Relaxed structures from a DFT study of Pd on Ta's site in Ta3N5 (Cmcm)

They can include metastable forms and reference structures, such as a clean host or a free molecule. Learned potentials proposed many of the starting structures, and made any amorphous part.

A periodic cell (N50PdTa29, charge +3), relaxed in DD-RSH-CAM with forces of up to 0.36 eV/Å left:
80
Lattice="0 -10.2616 0 0 0 10.2984 -9.6807 -5.1308 0" pbc="T T T"
Ta -9.675 -6.857 0.506
Ta -7.708 -11.678 0.64
Ta -3.871 -11.634 0.626
N -0.003 -7.265 0.565
Ta -5.799 -6.502 0.619
Ta -1.964 -6.545 0.646
N -5.79 -12.269 0.72
N -3.89 -7.148 0.719
N -7.725 -7.103 0.801
N -1.951 -1.975 0.797
N -7.738 -9.805 1.194
N -3.871 -9.783 1.225
N -5.816 -4.651 1.222
N -1.943 -4.67 1.192
N -0.013 -10.227 2.11
N -7.657 -12.496 2.575
Ta -7.709 -8.297 2.57
Ta -3.889 -8.242 2.574
N -5.787 -7.587 2.57
N -2.029 -7.334 2.576
Pd -0.003 -7.315 2.587
Ta -1.982 -3.165 2.571
Ta -5.808 -3.108 2.574
N -0.001 -2.557 2.568
N -3.894 -2.453 2.569
N -0.016 -9.778 3.099
N -3.864 -9.78 3.919
N -5.819 -4.647 3.923
N -7.718 -9.796 3.951
N -1.952 -4.661 3.955
N -7.73 -7.094 4.335
N -1.947 -1.964 4.338
N -5.784 -12.268 4.421
N -3.897 -7.146 4.423
Ta -7.704 -11.668 4.509
Ta -3.868 -11.629 4.524
Ta -5.804 -6.497 4.528
Ta -1.97 -6.533 4.5
N -0.002 -7.207 4.604
Ta -9.676 -6.852 4.647
Ta -3.9 -8.895 5.747
Ta -5.782 -3.766 5.749
Ta -7.677 -8.944 5.777
Ta -2.008 -3.81 5.782
N -9.676 -8.283 5.886
N -5.83 -8.288 5.931
N -3.85 -3.16 5.926
N -7.703 -13.441 5.963
Ta -0.005 -8.7 6
N -1.974 -8.31 5.962
N -9.678 -5.554 6.175
N -7.665 -10.744 6.38
N -3.862 -10.746 6.35
N -5.806 -5.615 6.353
N -2.032 -5.611 6.382
N -5.723 -12.911 7.721
Ta -7.549 -12.238 7.723
Ta -3.795 -12.218 7.725
N -7.82 -7.755 7.72
N -3.947 -7.795 7.721
N -0.001 -7.743 7.717
Ta -5.861 -7.097 7.723
Ta -2.115 -7.103 7.721
Ta -9.667 -6.958 7.733
N -1.853 -2.625 7.718
N -7.664 -10.753 9.064
N -3.855 -10.748 9.091
N -5.804 -5.618 9.088
N -2.021 -5.621 9.065
N -9.677 -5.555 9.27
Ta -0.006 -8.706 9.432
N -7.703 -13.448 9.474
N -9.678 -8.298 9.544
N -5.833 -8.294 9.513
N -1.975 -8.317 9.475
N -3.849 -3.166 9.516
Ta -7.687 -8.951 9.665
Ta -3.903 -8.898 9.694
Ta -5.782 -3.77 9.693
Ta -2.002 -3.818 9.666

A periodic cell (N50PdTa29, charge +2, net moment 1 μB), relaxed in DD-RSH-CAM with forces of up to 0.15 eV/Å left:
80
Lattice="0 -10.2616 0 0 0 10.2984 -9.6807 -5.1308 0" pbc="T T T"
Ta -9.675 -6.775 0.548
Ta -7.713 -11.672 0.646
Ta -3.87 -11.631 0.626
N -0.002 -7.227 0.55
Ta -5.8 -6.504 0.621
N -5.786 -12.264 0.718
N -3.893 -7.144 0.717
Ta -1.959 -6.54 0.652
N -7.727 -7.109 0.804
N -1.95 -1.977 0.799
N -7.733 -9.803 1.197
N -3.881 -9.778 1.226
N -1.949 -4.668 1.194
N -5.808 -4.649 1.219
N -9.678 -15.251 2.002
N -7.649 -12.489 2.571
Ta -7.727 -8.296 2.572
Ta -3.893 -8.241 2.575
N -5.786 -7.574 2.574
Pd -0.004 -7.357 2.571
N -2.039 -7.328 2.574
Ta -1.965 -3.163 2.57
Ta -5.806 -3.106 2.571
N -0.002 -2.61 2.571
N -3.895 -2.44 2.57
N -9.674 -15.284 3.15
N -7.725 -9.804 3.949
N -3.872 -9.78 3.924
N -5.81 -4.646 3.925
N -1.949 -4.666 3.95
N -7.728 -7.11 4.342
N -1.948 -1.979 4.346
N -5.786 -12.267 4.424
N -3.895 -7.143 4.428
Ta -7.715 -11.673 4.503
Ta -3.869 -11.634 4.523
Ta -5.803 -6.499 4.53
Ta -1.96 -6.537 4.496
N -0.002 -7.228 4.59
Ta -9.676 -6.768 4.606
Ta -7.709 -8.935 5.766
Ta -3.903 -8.889 5.752
Ta -5.78 -3.763 5.751
Ta -1.98 -3.803 5.768
N -9.677 -8.269 5.885
N -5.836 -8.289 5.936
N -3.844 -3.162 5.93
N -7.702 -13.438 5.968
Ta -0.004 -8.711 5.985
N -1.974 -8.307 5.968
N -9.678 -5.547 6.193
N -3.861 -10.742 6.35
N -7.68 -10.741 6.377
N -5.809 -5.613 6.356
N -2.016 -5.61 6.379
N -5.728 -12.905 7.722
Ta -7.557 -12.231 7.724
Ta -3.797 -12.223 7.723
N -7.812 -7.757 7.725
N -3.944 -7.788 7.726
N -0.001 -7.762 7.722
Ta -5.861 -7.1 7.725
Ta -2.107 -7.095 7.725
Ta -9.668 -6.984 7.722
N -1.862 -2.625 7.723
N -7.666 -10.74 9.064
N -3.851 -10.744 9.09
N -5.809 -5.612 9.092
N -2.018 -5.607 9.066
N -9.679 -5.55 9.256
N -7.705 -13.44 9.478
Ta -0.007 -8.712 9.456
N -5.835 -8.291 9.514
N -1.975 -8.309 9.48
N -3.847 -3.161 9.516
N -9.678 -8.266 9.559
Ta -7.706 -8.935 9.674
Ta -3.905 -8.893 9.693
Ta -5.784 -3.76 9.691
Ta -1.984 -3.799 9.674

A periodic cell (N50PdTa29, charge +1, net moment 2 μB), relaxed in DD-RSH-CAM with forces of up to 0.23 eV/Å left:
80
Lattice="0 -10.2616 0 0 0 10.2984 -9.6807 -5.1308 0" pbc="T T T"
Ta -7.712 -11.675 0.646
Ta -3.859 -11.64 0.626
N -0.002 -7.232 0.553
Ta -9.674 -6.664 0.57
Ta -5.811 -6.509 0.621
N -5.782 -12.265 0.718
N -3.898 -7.142 0.715
Ta -1.96 -6.541 0.652
N -7.728 -7.141 0.787
N -1.947 -2.006 0.783
N -7.743 -9.813 1.203
N -3.878 -9.781 1.225
N -1.94 -4.677 1.202
N -5.811 -4.65 1.221
N -0.002 -10.211 1.964
N -7.645 -12.494 2.572
Ta -7.755 -8.3 2.576
Ta -3.897 -8.242 2.575
N -5.791 -7.569 2.574
Pd -0.004 -7.398 2.572
N -2.043 -7.337 2.574
Ta -1.937 -3.164 2.575
Ta -5.802 -3.106 2.573
N -0.002 -2.644 2.563
N -3.889 -2.43 2.572
N -0.001 -0.004 3.155
N -7.74 -9.813 3.941
N -3.871 -9.78 3.925
N -1.936 -4.675 3.944
N -5.812 -4.648 3.928
N -5.782 -12.266 4.426
N -7.731 -7.141 4.359
N -3.9 -7.141 4.43
N -1.945 -2.006 4.361
Ta -7.714 -11.672 4.508
Ta -3.857 -11.639 4.526
Ta -5.817 -6.505 4.53
Ta -1.962 -6.538 4.5
N -0.002 -7.231 4.588
Ta -9.676 -6.611 4.567
Ta -7.739 -8.91 5.753
Ta -3.907 -8.89 5.751
Ta -5.777 -3.762 5.753
Ta -1.949 -3.778 5.754
N -5.839 -8.292 5.939
N -9.678 -8.234 5.901
N -3.841 -3.161 5.933
N -7.699 -13.437 5.972
Ta -0.004 -8.701 5.995
N -1.978 -8.304 5.972
N -9.68 -5.525 6.229
N -7.687 -10.734 6.369
N -3.856 -10.742 6.354
N -5.814 -5.613 6.357
N -2.004 -5.601 6.37
N -5.73 -12.9 7.723
Ta -7.557 -12.211 7.725
Ta -3.797 -12.231 7.723
N -7.799 -7.771 7.726
N -3.942 -7.781 7.725
N -0.001 -7.737 7.723
Ta -5.859 -7.109 7.723
Ta -2.108 -7.076 7.724
Ta -9.668 -7.035 7.718
N -1.874 -2.635 7.726
N -7.67 -10.734 9.07
N -3.847 -10.744 9.091
N -5.813 -5.614 9.09
N -2.012 -5.602 9.07
N -9.68 -5.529 9.239
Ta -0.006 -8.704 9.448
N -7.701 -13.438 9.474
N -5.835 -8.295 9.51
N -1.978 -8.305 9.475
N -9.678 -8.243 9.546
N -3.846 -3.163 9.515
Ta -7.729 -8.916 9.69
Ta -3.906 -8.894 9.693
Ta -5.782 -3.763 9.691
Ta -1.962 -3.783 9.689

A periodic cell (N50PdTa29, net moment 1 μB), relaxed in DD-RSH-CAM with forces of up to 0.49 eV/Å left:
80
Lattice="0 -10.2616 0 0 0 10.2984 -9.6807 -5.1308 0" pbc="T T T"
N -0.002 -7.189 0.531
Ta -9.669 -6.672 0.543
Ta -7.715 -11.668 0.648
Ta -3.856 -11.641 0.632
Ta -5.809 -6.503 0.622
N -5.78 -12.267 0.723
N -3.9 -7.141 0.719
Ta -1.956 -6.531 0.651
N -7.728 -7.131 0.794
N -1.945 -2.003 0.787
N -7.731 -9.807 1.204
N -3.877 -9.78 1.228
N -1.95 -4.67 1.204
N -5.808 -4.646 1.228
N -0.017 -10.124 1.879
N -0.001 -2.696 2.541
N -7.649 -12.492 2.57
Ta -7.769 -8.293 2.593
Ta -3.896 -8.232 2.577
N -5.784 -7.561 2.58
Pd -0.005 -7.355 2.552
N -2.04 -7.332 2.571
Ta -1.919 -3.155 2.589
Ta -5.799 -3.095 2.58
N -3.895 -2.417 2.581
N -0.007 -0.137 3.056
N -7.744 -9.808 3.944
N -3.874 -9.777 3.926
N -1.937 -4.67 3.947
N -5.81 -4.646 3.932
N -5.79 -12.263 4.429
N -7.742 -7.122 4.368
N -3.893 -7.138 4.433
N -1.935 -1.983 4.369
Ta -7.727 -11.676 4.514
Ta -3.853 -11.634 4.528
Ta -9.676 -6.471 4.54
Ta -5.822 -6.503 4.528
Ta -1.95 -6.541 4.506
N -0.002 -7.258 4.555
Ta -7.757 -8.907 5.756
Ta -3.908 -8.888 5.755
Ta -5.776 -3.755 5.758
Ta -1.93 -3.772 5.754
N -9.678 -8.263 5.937
N -5.838 -8.29 5.935
N -3.84 -3.153 5.929
N -7.705 -13.437 5.968
Ta -0.004 -8.761 5.966
N -1.973 -8.304 5.969
N -7.71 -10.739 6.37
N -3.862 -10.739 6.362
N -5.807 -5.608 6.36
N -1.979 -5.603 6.37
N -9.679 -5.54 6.362
N -5.742 -12.912 7.725
Ta -7.584 -12.223 7.725
Ta -3.804 -12.241 7.724
N -7.777 -7.784 7.733
N -3.93 -7.79 7.726
N 0.001 -7.766 7.727
Ta -9.667 -7.082 7.671
Ta -5.85 -7.116 7.718
Ta -2.081 -7.086 7.722
N -1.896 -2.649 7.736
N -7.66 -10.734 9.066
N -3.855 -10.744 9.094
N -5.808 -5.615 9.089
N -2.025 -5.602 9.066
N -9.678 -5.533 9.257
N -7.701 -13.436 9.485
Ta -0.007 -8.715 9.463
N -9.678 -8.269 9.547
N -5.829 -8.288 9.518
N -1.976 -8.303 9.484
N -3.853 -3.16 9.521
Ta -7.724 -8.918 9.689
Ta -3.904 -8.894 9.697
Ta -5.785 -3.767 9.698
Ta -1.965 -3.783 9.689

A periodic cell (N50PdTa29, charge -1), relaxed in DD-RSH-CAM with forces of up to 0.13 eV/Å left:
80
Lattice="0 -10.2616 0 0 0 10.2984 -9.6807 -5.1308 0" pbc="T T T"
Ta -3.865 -11.633 0.612
Ta -5.812 -6.499 0.615
Ta -0.001 -1.326 0.629
Ta -7.739 -11.645 0.663
Ta -1.94 -6.519 0.669
N -5.794 -12.241 0.756
N -7.751 -7.104 0.762
N -3.896 -7.112 0.752
N -0.002 -7.065 0.845
N -1.935 -1.963 0.766
N -7.731 -9.771 1.224
N -3.894 -9.781 1.212
N -0.001 -9.747 1.178
N -5.8 -4.649 1.212
N -1.962 -4.639 1.222
N -7.679 -12.685 2.573
Ta -3.909 -8.277 2.575
Pd -0.008 -8.276 2.575
Ta -7.76 -8.239 2.573
N -5.823 -7.546 2.573
N -2.021 -7.538 2.572
Ta -5.804 -3.142 2.573
Ta -1.954 -3.107 2.574
N -3.868 -2.417 2.572
N -0.006 -2.421 2.573
N -7.705 -9.769 3.926
N -3.892 -9.781 3.938
N -5.796 -4.649 3.938
N -1.974 -4.637 3.927
N -9.678 -14.877 3.975
N -0.004 -7.056 4.298
N -5.795 -12.242 4.39
N -7.752 -7.102 4.384
N -3.897 -7.113 4.395
N -1.938 -1.962 4.379
Ta -7.742 -11.643 4.492
Ta -3.869 -11.631 4.541
Ta -5.815 -6.497 4.537
Ta -1.941 -6.515 4.487
Ta -0.005 -1.33 4.521
Ta -7.751 -8.89 5.752
Ta -3.871 -8.872 5.769
Ta 0 -8.885 5.757
Ta -1.93 -3.764 5.754
Ta -5.809 -3.744 5.77
N -7.74 -13.39 5.905
N -9.679 -8.265 5.91
N -5.811 -8.283 5.927
N -1.933 -8.256 5.903
N -3.864 -3.149 5.924
N -7.781 -10.737 6.353
N -3.856 -10.73 6.37
N -5.822 -5.6 6.37
N -1.907 -5.604 6.354
N -0.004 -0.459 6.376
N -9.675 -12.922 7.726
N -5.805 -12.941 7.724
Ta -3.845 -12.264 7.725
Ta -7.742 -12.246 7.725
N -7.744 -7.814 7.725
N -3.864 -7.811 7.725
Ta -9.667 -7.134 7.724
Ta -5.804 -7.136 7.727
Ta -1.909 -7.116 7.726
N -1.926 -2.682 7.724
N -7.758 -10.738 9.092
N -3.851 -10.73 9.076
N -9.678 -5.594 9.07
N -5.819 -5.6 9.076
N -1.915 -5.606 9.09
N -7.742 -13.392 9.543
N -9.679 -8.268 9.538
N -5.812 -8.283 9.524
N -1.933 -8.256 9.546
N -3.865 -3.15 9.527
Ta -7.755 -8.891 9.691
Ta -3.874 -8.873 9.676
Ta -0.001 -8.886 9.691
Ta -1.932 -3.765 9.691
Ta -5.812 -3.743 9.674

A periodic cell (N50PdTa29, charge -2, net moment 1 μB), relaxed in DD-RSH-CAM with forces of up to 0.12 eV/Å left:
80
Lattice="0 -10.2616 0 0 0 10.2984 -9.6807 -5.1308 0" pbc="T T T"
Ta -3.855 -11.625 0.605
Ta -9.679 -6.489 0.6
Ta -5.819 -6.493 0.608
N -5.774 -12.252 0.721
Ta -7.747 -11.669 0.675
N -3.913 -7.124 0.712
Ta -1.929 -6.541 0.679
N -7.749 -7.117 0.759
N -0.002 -7.103 0.794
N -1.932 -1.976 0.763
N -9.677 -14.929 1.17
N -7.739 -9.782 1.218
N -3.884 -9.779 1.213
N -5.805 -4.646 1.212
N -1.95 -4.649 1.218
N -7.581 -12.558 2.573
Pd 0 -8.401 2.574
Ta -7.766 -8.249 2.569
Ta -3.923 -8.242 2.573
N -5.829 -7.527 2.571
N -2.121 -7.414 2.572
Ta -5.779 -3.109 2.573
Ta -1.942 -3.118 2.57
N -0.004 -2.465 2.57
N -3.857 -2.405 2.57
N -7.719 -9.781 3.926
N -3.88 -9.779 3.934
N -5.802 -4.648 3.935
N -1.956 -4.649 3.928
N -9.676 -14.932 3.978
N -0.003 -7.101 4.349
N -5.774 -12.251 4.422
N -7.751 -7.117 4.382
N -3.914 -7.125 4.43
N -1.934 -1.978 4.379
Ta -7.747 -11.665 4.476
Ta -3.858 -11.624 4.544
Ta -5.822 -6.494 4.54
Ta -1.932 -6.537 4.471
Ta -0.002 -1.361 4.549
Ta -9.678 -14.014 5.736
Ta -7.747 -8.915 5.754
Ta -3.875 -8.874 5.766
Ta -1.931 -3.787 5.756
Ta -5.803 -3.745 5.766
N -7.736 -13.406 5.903
N -9.676 -8.297 5.917
N -5.817 -8.298 5.933
N -1.933 -8.273 5.903
N -3.855 -3.166 5.93
N -7.76 -10.747 6.363
N -3.853 -10.739 6.37
N -5.823 -5.608 6.369
N -1.923 -5.615 6.364
N 0 -0.477 6.378
N -9.672 -12.931 7.723
N -5.8 -12.949 7.723
Ta -7.737 -12.259 7.723
Ta -3.835 -12.278 7.724
N -7.744 -7.818 7.723
N -3.866 -7.821 7.723
Ta -9.665 -7.144 7.722
Ta -5.81 -7.148 7.723
Ta -1.908 -7.129 7.723
N -1.922 -2.685 7.722
N -7.741 -10.748 9.079
N -3.847 -10.739 9.072
N -9.676 -5.61 9.064
N -5.82 -5.609 9.072
N -1.926 -5.616 9.078
N -7.738 -13.407 9.542
N -9.678 -8.297 9.529
N -5.817 -8.298 9.514
N -1.933 -8.272 9.543
N -3.857 -3.167 9.517
Ta -7.751 -8.914 9.684
Ta -3.878 -8.874 9.675
Ta 0.001 -8.886 9.704
Ta -1.933 -3.787 9.685
Ta -5.806 -3.746 9.676

A periodic cell (N50PdTa29, charge -3), relaxed in DD-RSH-CAM with forces of up to 0.24 eV/Å left:
80
Lattice="0 -10.2616 0 0 0 10.2984 -9.6807 -5.1308 0" pbc="T T T"
Ta -3.85 -11.61 0.597
Ta -9.679 -6.504 0.583
Ta -5.823 -6.48 0.602
N -5.756 -12.251 0.69
Ta -7.755 -11.678 0.686
N -3.929 -7.126 0.679
Ta -1.917 -6.55 0.688
N -7.747 -7.121 0.755
N -0.002 -7.109 0.759
N -1.933 -1.982 0.76
N -9.676 -14.968 1.168
N -7.748 -9.781 1.214
N -3.876 -9.766 1.216
N -5.813 -4.633 1.214
N -1.941 -4.647 1.215
N -7.486 -12.42 2.573
Pd -0.009 -8.497 2.582
Ta -7.773 -8.251 2.568
Ta -3.936 -8.201 2.574
N -5.837 -7.51 2.57
N -2.216 -7.279 2.572
Ta -5.763 -3.069 2.572
Ta -1.934 -3.122 2.569
N -0.003 -2.489 2.569
N -3.85 -2.389 2.57
N -7.732 -9.78 3.927
N -3.871 -9.768 3.931
N -5.811 -4.637 3.933
N -1.945 -4.648 3.93
N -9.675 -14.978 3.984
N -7.748 -7.124 4.385
N -0.004 -7.115 4.375
N -1.936 -1.986 4.383
N -5.759 -12.249 4.454
Ta -7.756 -11.673 4.464
N -3.929 -7.126 4.464
Ta -5.827 -6.482 4.545
Ta -1.921 -6.546 4.461
Ta -3.853 -11.612 4.55
Ta -0.002 -1.384 4.57
Ta -9.679 -14.02 5.712
Ta -7.746 -8.929 5.756
Ta -3.878 -8.866 5.763
Ta -1.934 -3.8 5.759
Ta -5.803 -3.738 5.763
N -7.737 -13.411 5.9
N -9.676 -8.319 5.926
N -5.823 -8.304 5.941
N -1.933 -8.28 5.902
N -3.851 -3.172 5.937
N -7.744 -10.751 6.371
N -3.853 -10.738 6.372
N -5.824 -5.605 6.371
N -1.941 -5.62 6.371
N 0.001 -0.488 6.388
N -5.8 -12.951 7.722
N -9.672 -12.93 7.723
Ta -7.741 -12.264 7.723
Ta -3.834 -12.281 7.723
N -7.743 -7.816 7.723
N -3.866 -7.824 7.724
Ta -5.812 -7.151 7.723
Ta -9.664 -7.149 7.722
Ta -1.903 -7.135 7.723
N -1.923 -2.684 7.722
N -7.723 -10.75 9.071
N -3.846 -10.738 9.067
N -9.676 -5.621 9.057
N -5.819 -5.606 9.068
N -1.943 -5.619 9.07
N -7.738 -13.412 9.545
N -9.678 -8.316 9.52
N -5.822 -8.301 9.506
N -1.933 -8.279 9.544
N -3.851 -3.171 9.509
Ta -9.679 -14.021 9.731
Ta -7.749 -8.925 9.68
Ta -3.879 -8.867 9.678
Ta -1.935 -3.799 9.682
Ta -5.805 -3.739 9.679

A periodic cell (N50PdTa29, charge -4, net moment 1 μB), relaxed in DD-RSH-CAM with forces of up to 0.15 eV/Å left:
80
Lattice="0 -10.2616 0 0 0 10.2984 -9.6807 -5.1308 0" pbc="T T T"
N -9.679 -12.128 0.624
Ta -3.852 -11.617 0.596
Ta -9.676 -6.517 0.568
Ta -5.817 -6.486 0.601
N -5.748 -12.265 0.691
Ta -7.772 -11.674 0.68
N -3.931 -7.137 0.681
Ta -1.896 -6.546 0.68
N -7.742 -7.123 0.751
N -1.933 -1.986 0.753
N -9.677 -14.985 1.12
N -7.747 -9.776 1.216
N -3.873 -9.772 1.218
N -5.815 -4.639 1.218
N -1.944 -4.644 1.215
N -7.493 -12.403 2.573
Pd -0.02 -8.431 2.577
Ta -7.771 -8.246 2.572
Ta -3.926 -8.195 2.572
N -5.832 -7.515 2.571
N -2.201 -7.261 2.573
Ta -5.764 -3.061 2.572
Ta -1.928 -3.12 2.568
N 0 -2.469 2.571
N -3.844 -2.393 2.57
N -7.738 -9.774 3.929
N -3.868 -9.771 3.927
N -5.812 -4.641 3.929
N -1.942 -4.642 3.932
N -9.672 -14.989 4.027
N -7.744 -7.124 4.39
N -1.935 -1.988 4.389
N -5.747 -12.264 4.451
N -9.679 -12.121 4.516
Ta -7.773 -11.672 4.467
N -3.933 -7.139 4.461
Ta -5.82 -6.487 4.548
Ta -1.898 -6.541 4.465
Ta -3.854 -11.615 4.554
Ta -9.679 -6.521 4.583
Ta 0 -8.932 5.712
Ta -7.741 -8.933 5.76
Ta -3.877 -8.87 5.759
Ta -1.942 -3.805 5.763
Ta -5.808 -3.74 5.757
N -7.74 -13.419 5.899
N -9.679 -8.344 5.928
N -5.82 -8.301 5.941
N -1.933 -8.29 5.901
N -3.856 -3.168 5.938
N -7.685 -10.746 6.38
N -3.857 -10.741 6.374
N -5.82 -5.609 6.371
N -1.997 -5.617 6.382
N -0.002 -0.504 6.423
N -5.803 -12.969 7.723
N -9.676 -12.882 7.722
Ta -7.744 -12.263 7.723
Ta -3.843 -12.286 7.725
N -7.74 -7.821 7.721
N -3.874 -7.841 7.722
Ta -9.667 -7.171 7.724
Ta -5.812 -7.156 7.724
Ta -1.906 -7.134 7.722
N -1.937 -2.691 7.723
N -9.675 -5.637 9.021
N -7.676 -10.746 9.064
N -3.853 -10.741 9.07
N -5.817 -5.61 9.069
N -1.99 -5.616 9.064
N -7.741 -13.421 9.545
N -9.679 -8.345 9.515
N -5.82 -8.301 9.505
N -1.934 -8.292 9.543
N -3.858 -3.171 9.508
Ta -7.744 -8.931 9.682
Ta -3.878 -8.868 9.681
Ta -0.002 -8.929 9.729
Ta -1.944 -3.803 9.679
Ta -5.811 -3.742 9.684

A periodic cell (N50PdTa29, charge -5), relaxed in DD-RSH-CAM with forces of up to 0.14 eV/Å left:
80
Lattice="0 -10.2616 0 0 0 10.2984 -9.6807 -5.1308 0" pbc="T T T"
N -0.032 -6.953 0.519
Ta -7.818 -11.702 0.648
Ta -3.873 -11.644 0.6
Ta -9.679 -6.501 0.586
Ta -5.822 -6.495 0.614
N -5.772 -12.301 0.693
N -3.931 -7.162 0.71
Ta -1.903 -6.557 0.714
N -7.751 -7.084 0.753
N -1.949 -1.978 0.773
N -9.636 -14.966 1.157
N -3.898 -9.799 1.226
N -7.788 -9.746 1.201
N -5.792 -4.654 1.217
N -1.945 -4.649 1.226
Pd -8.513 -13.854 2.608
Ta -5.827 -13.306 2.576
N -7.475 -12.073 2.568
Ta -7.786 -8.266 2.574
Ta -3.912 -8.223 2.576
N -5.84 -7.545 2.573
N -2.123 -7.369 2.576
Ta -1.943 -3.117 2.573
N -0.012 -2.465 2.574
N -3.88 -2.435 2.574
N -3.892 -9.801 3.926
N -7.786 -9.749 3.947
N -5.785 -4.658 3.936
N -1.946 -4.649 3.93
N -9.655 -14.983 3.99
N -3.933 -7.165 4.439
N -7.75 -7.087 4.394
Ta -1.909 -6.555 4.44
N -1.952 -1.984 4.378
N -5.774 -12.302 4.454
Ta -7.822 -11.707 4.494
Ta -5.825 -6.498 4.541
Ta -3.875 -11.646 4.556
N -0.037 -6.945 4.638
Ta -0.004 -1.387 4.572
Ta -0.002 -8.904 5.653
Ta -7.75 -8.941 5.758
Ta -3.881 -8.886 5.761
Ta -5.8 -3.762 5.765
Ta -1.945 -3.823 5.769
N -7.735 -13.443 5.946
N -5.825 -8.309 5.937
N -1.949 -8.31 5.905
N -3.856 -3.179 5.933
N -0.008 -3.206 5.929
N -3.873 -10.759 6.374
N -7.661 -10.742 6.391
N -5.802 -5.627 6.376
N -2.034 -5.62 6.39
N -0.052 -0.489 6.407
N -5.785 -12.982 7.725
Ta -7.748 -12.281 7.722
Ta -3.844 -12.295 7.728
N -3.881 -7.88 7.726
N -7.749 -7.782 7.723
N -0.006 -7.722 7.729
Ta -5.813 -7.17 7.726
Ta -1.907 -7.141 7.725
N -1.939 -2.703 7.725
Ta -0.001 -2.016 7.725
N -0.049 -0.491 9.04
N -3.867 -10.757 9.074
N -7.66 -10.737 9.051
N -5.803 -5.627 9.071
N -2.025 -5.619 9.062
N -7.735 -13.435 9.508
N -5.826 -8.306 9.516
N -1.951 -8.308 9.548
N -3.856 -3.18 9.519
N -0.008 -3.203 9.521
Ta -7.755 -8.936 9.691
Ta -3.885 -8.883 9.686
Ta -5.803 -3.761 9.681
Ta -1.944 -3.822 9.682
Ta -0.007 -8.902 9.78
